r2SCAN meta-GGA run on KNaTl2Cl4 [P2/m, #10] finished: static relative permittivity = 13.3
r2SCAN meta-GGA run on Ca3Sn2GeTe6 [P1, #1] finished: V/N = 32.3 Å³ per atom
DFT (PBEsol) run on Cd2GeSiSb4 [I-4, #82] finished: shear modulus (VRH average) = 22.78 GPa, aggregate Young's modulus Y (VRH) = 59.17 GPa, elastic stiffness constant C11 = 70.86 GPa, elastic stiffness constant C12 = 38.36 GPa, elastic stiffness constant C13 = 39.26 GPa, elastic stiffness constant C33 = 65.51 GPa
DFT (PBEsol) run on NiSi (nickel monosilicide) [P4/nmm, #129] (remark: without LO-TO splitting) finished: highest phonon wavenumber at q = 0 (without LO–TO splitting) = 416 cm⁻¹ [measured: NiSi (Pnma): highest zone-centre phonon 398 cm⁻¹ (film, Raman scattering at room temperature)]
DD-r²SCANH run on Ca5B3O9F [Cm, #8] finished: calculated VBM–CBM gap = 8.06 eV
r²SCAN+SOC run on Ta2NbRh [P4/mmm] finished: E_f = -0.30 eV atom⁻¹
r2SCAN meta-GGA run on CaMgAgAlS4 [I-4] finished: static relative permittivity = 7.1
EV93 run on Mg2Cd2Hg2TeS5 [C2, #5], +3% strain along [010], no Poisson relaxation finished: calculated VBM–CBM gap = 1.21 eV
DD-r²SCANH run on Zn2Ge2P3Sb [C2, #5] finished: calculated minimum direct band gap = 1.374 eV
r2SCAN meta-GGA run on Sr2Ca2AsS2Cl [Imm2, #44] finished: harmonic average of the effective mass of holes over crystal directions = 0.491 mₑ
r2SCAN meta-GGA run on chalcopyrite cadmium germanium phosphide [I-42d, #122] finished: lowest zone-centre optic mode frequency (negative when imaginary) = 64.74 cm⁻¹
r2SCAN meta-GGA run on SrZn2F6 [C2/m, #12] (remark: without LO-TO splitting) finished: highest phonon wavenumber at q = 0 (without LO–TO splitting) = 468 cm⁻¹
vdW-DF-cx run on LuNbO4 (lutetium niobate) [C2/m, #12] (remark: doubtful: it includes the strain energy of another functional's geometry) finished: E_f = -3.13 eV atom⁻¹
DFT (PBEsol) run on Ca2Mg4PdPt3 [Amm2, #38] finished: K0 = 76 GPa
HISS+SOC run on Lu2SiSe [P4/mmm, #123] finished: calculated VBM–CBM gap = 0.00 eV
DFT (PBEsol) run on BaRh2GaAs [I4mm], -0.5% biaxial strain in the (100) plane finished: density of states within about 0.2 eV of the Fermi energy = 0.305 states/eV per atom, energy relative to the unstrained structure = 0.389 meV atom⁻¹, average in-plane stress (σxx + σyy)/2 (tensile > 0) = -0.611 GPa
DFT (PBEsol) run on Cd2Zn4S2TeSe3 [C2, #5] finished: calculated VBM–CBM gap = 0.86 eV
LDA+SOC run on TiSeTe [P-3m1] finished: density of states within about 0.2 eV of the Fermi energy = 0.474 states/eV per atom
mBJ run on LaMnSbO6 [P312, #149], biaxial ε∥ = -1%, (10-10) plane finished: highest spin magnetic moment among all atomic sites = 2.563 μB
SOGGA run on Ge11Sn5 [P3m1] (remark: doubtful: it includes the strain energy of another functional's geometry) finished: E_f = 0.09 eV atom⁻¹
PET-MAD-S 1.6 (machine-learned potential) run on KF2H [P6_3/mmc, #194] finished: E_f = -2.43 eV atom⁻¹ [measured: KF2H (I4/mcm): formation enthalpy -219.98 kcal/mol (298 K)]
HSE06 hybrid DFT run on InGaAs2 [Pmm2] finished: calculated VBM–CBM gap = 0.00 eV [measured: Ga0.5In0.5As (alloy, F-43m): band gap 0.81 eV]
RS-DDH run on AlScN2 [C2/m], -3% biaxial strain in the (100) plane finished: calculated minimum direct band gap = 2.155 eV
r2SCAN meta-GGA run on Ca2Pt2Cd [C2/m] finished: density of states within about 0.4 eV of the Fermi energy = 0.390 states/eV per atom